We ran rev-vdW-DF2 on monoclinic WCl3Br in C2/m, no. 12 (at 1.5 GPa) and found that its computed band gap E_g is 0.00 eV. We ran LDA (VWN) on orthorhombic HoSCl in Pmmn, no. 59 (at 8 GPa) and found that its computed band gap E_g is 0.00 eV. We ran r²SCAN+rVV10 on Ni4InSn2Sb in Pmm2 and found that its computed band gap E_g is 0.00 eV. We ran HSE12s+SOC on monoclinic V2Nb2C3 in C2/m, no. 12 and found that its computed band gap E_g is 0.00 eV. When BaDyO6I in P312 is calculated with HSE06 hybrid DFT, the computed band gap E_g is 1.72 eV. When hexagonal molybdenum diselenide in P-6m2, no. 187 (at 1 GPa) is calculated with DD-PBE0, the computed band gap E_g is 1.25 eV. In the lab, MoSe2 (P63/mmc) at ambient pressure shows a band gap of 1.11 eV. When triclinic GaSc2YN4 in P1, no. 1 (Cm order with 54% unlike pairs) is calculated with HSE06 hybrid DFT, the computed band gap E_g is 1.70 eV. When Mg2SnCdSe4 in C2/m is calculated with TPSS, the computed band gap E_g is 0.42 eV.